DFT results

Within WC, Ba3Hg4Ge2 (space group C2/m) is found to have a computed band gap of 0.0 eV.

CdHgZn6Te8 (space group Cm) was studied in PBEsol, where its volume equals 29 Å³/atom.

SrPdBr6 (space group No. 148) was studied in HSE06, where its elastic constant C33 equals 37.70 GPa, its elastic constant C44 equals 11.25 GPa, its Poisson's ratio (Hill average) equals 0.317, its longitudinal speed of sound in a polycrystal equals 2.621 km/s, its transverse speed of sound in a polycrystal equals 1.358 km/s and its elastic Debye temperature equals 143.7 K.

Within PBEsol, Pb4Sn2SeTe5 (space group No. 156) is found to have a volume of 32 Å³/atom.

Within r2SCAN, SrCu2O4 (space group No. 88) is found to have a volume of 12 Å³/atom.

Within PET-OMat-S (machine-learned potential), Ti5In2N3 (space group No. 166) is found to have a lowest optical phonon at the zone centre (negative if imaginary) of 63.41 cm⁻¹.

SrAg3 (space group No. 166) was studied in PET-OMat-S (machine-learned potential) (remark: without LO-TO splitting), where its top optical phonon equals 145 cm-1.

InNbO4 (space group C2/c) was studied in PBEsol, where its volume equals 12 Å³/atom. In experiments on InNbO4 (P2/c), the volume is 11.96 Å³/atom (diffraction).